Calculated properties

Task: estimate the DD-r2SCANH result for Zn4SiGeO8 (space group F-43m).
Answer: calculated E$_{g}$^dir 5.229 eV

Q: What does DD-RSH-CAM give for GeBi2S4 (space group R-3m)?
A: The calculated E$_{g}$^dir is 1.048 eV.

Q: What does HSE give for rhombohedral Y$_{2}$Ga$_{2}$AlSb$_{5}$ (space group R3m, #160)?
A: The calculated E$_{g}$^dir is 0.901 eV.

Task: estimate the r2SCANh+SOC result for monoclinic ScSbO$_{4}$ (space group C2/m, #12).
Answer: calculated E$_{g}$^dir 4.954 eV

Q: What does LDA (VWN) give for Hf3S3Se2Te (space group R3)?
A: The calculated E$_{g}$^dir is 1.158 eV.

Q: What does M06-SX give for monoclinic Se$_{2}$I (space group C2/m, #12)?
A: The calculated E$_{g}$^dir is 1.825 eV.

Task: estimate the DSH+SOC result for monoclinic Y$_{4}$N$_{2}$S$_{2}$Se (space group C2/m, #12).
Answer: calculated E$_{g}$^dir 2.849 eV

Q: What does HLE16 give for monoclinic KNaTl$_{2}$I$_{4}$ (space group P2/m, #10) (ε_[100] = +1.5%, uniaxial)?
A: The calculated E$_{g}$^dir is 4.438 eV.

Task: estimate the HSE result for tetragonal Li$_{2}$HgBr$_{4}$ (space group I$\bar{4}$2m, #121) (P = 0.5 GPa).
Answer: calculated E$_{g}$^dir 3.416 eV

Q: What does DD-PBE0 give for SrH2 (space group Pnma) (on the lattice of CaH2)?
A: The calculated E$_{g}$^dir is 5.529 eV.

When WS2 (R3m) is measured, the smallest direct gap is 2.06 eV (3R, 77 K, A exciton transition energy, exciton binding not added).
Q: What does r2SCAN0 give for 3R-tungsten disulfide (space group R3m, #160)?
A: The calculated E$_{g}$^dir is 3.102 eV.

Task: estimate the GFN1-xTB (tight binding) result for AlB4N5 (space group R3m) (+0.5% biaxial strain in the (0001) plane).
Answer: calculated E$_{g}$^dir 1.196 eV

Q: What does HISS give for tetragonal ordered Ge$_{0.6}$Si$_{0.4}$ (space group I4$_{1}$/amd, #141)?
A: The calculated E$_{g}$^dir is 1.170 eV.

Q: What does HSE give for rhombohedral In$_{2}$Al$_{3}$As$_{2}$Sb$_{3}$ (space group R3m, #160)?
A: The calculated E$_{g}$^dir is 0.952 eV.

Task: estimate the TM result for ordered Rb₀.₂₅K₀.₅Na₀.₂₅Br (space group No. 10).
Answer: calculated E$_{g}$^dir 4.273 eV

Q: What does HSE give for LaIrH6 (space group R-3m) (+1.2% biaxial strain in the (11-20) plane)?
A: The calculated E$_{g}$^dir is 4.048 eV.

Task: estimate the optPBE-vdW result for HfZrSi2O8 (space group I-4) (-2.4% biaxial strain in the (001) plane).
Answer: calculated E$_{g}$^dir 4.638 eV

Experiment gives CuTaO3 (R-3c) a band gap of 2.23 eV (powder, diffuse reflectance).
Q: What does r²SCAN give for CuTaO3 (space group R-3c)?
A: The calculated E$_{g}$^dir is 0.937 eV.

Task: estimate the GGA-PBEsol result for CsAgS (space group P63/mmc) (on the lattice of RbAgS).
Answer: calculated E$_{g}$^dir 0.729 eV

Task: estimate the HSE06+D3(BJ) result for monoclinic HfZrS$_{3}$Te (space group Cm, #8) ((100) biaxial strain, ε = +1.5%).
Answer: calculated E$_{g}$^dir 0.680 eV, E$_{strain}$ 4.805 meV per atom and mean in-plane stress σ$_{∥}$ (positive = tensile) 2.137 GPa

Task: estimate the r²SCAN result for rhombohedral In$_{4}$Ga$_{3}$P$_{7}$ (space group R3m, #160).
Answer: calculated E$_{g}$^dir 1.076 eV

Q: What does HSE give for hexagonal RbBeAs (space group P$\bar{6}$m2, #187)?
A: The calculated E$_{g}$^dir is 1.528 eV, the m$_{h}$* (harmonic average over directions) is 0.368 m_e, the Voigt–Reuss–Hill shear modulus is 30.38 GPa, the E$_{Hill}$ is 72.89 GPa, the second-order elastic constant C$_{11}$ is 113.7 GPa and the second-order elastic constant C$_{12}$ is 25.31 GPa.

Experimentally, BiSeBr (Pnma) has a smallest direct gap of 1.54 eV (film, room-temperature photoluminescence peak).
Q: What does evGW0@r2SCAN give for monoclinic bismuth selenobromide (space group P2$_{1}$/m, #11) (lattice fixed to that of BiTeBr)?
A: The calculated E$_{g}$^dir is 2.783 eV.

In the lab, unstrained HgS (red HgS, P3121) shows a band gap of 2.1 eV.
Q: What does SCAN0 give for α-mercury sulfide ((11$\bar{2}$0) biaxial strain, ε = -0.8%)?
A: The calculated E$_{g}$^dir is 3.151 eV.

Task: estimate the LDA result for rhombohedral aluminum carbide (strained +1.8% in shear between [0001] and [11$\bar{2}$0]).
Answer: calculated E$_{g}$^dir 2.073 eV

Task: estimate the DD-r2SCANH result for TiPtSi (space group F-43m) (at 2 GPa).
Answer: calculated E$_{g}$^dir 2.409 eV

Task: estimate the HSE06+D3 result for SnBr3 (space group C2/m).
Answer: calculated E$_{g}$^dir 3.244 eV

Q: What does B3LYP+SOC give for ordered PbS₀.₂₅Se₀.₂₅Te₀.₅ (space group No. 166)?
A: The calculated E$_{g}$^dir is 0.778 eV.

Task: estimate the DD-RSH-CAM result for tetragonal ordered Si$_{0.125}$Ge$_{0.875}$ (space group P$\bar{4}$m2, #115) (P = 2 GPa).
Answer: calculated E$_{g}$^dir 0.957 eV

Task: estimate the HSE result for LiCuGa2Se4 (space group I-4) (+1.5% uniaxial strain along [110], other dimensions held).
Answer: calculated E$_{g}$^dir 2.045 eV

Task: estimate the evGW0@r2SCAN result for tetragonal NaCd$_{2}$AlSe$_{4}$ (space group I$\bar{4}$, #82) (P = 2 GPa).
Answer: calculated E$_{g}$^dir 3.018 eV

Q: What does HSE give for TiSi3C4 (space group P3m1)?
A: The calculated E$_{g}$^dir is 2.160 eV.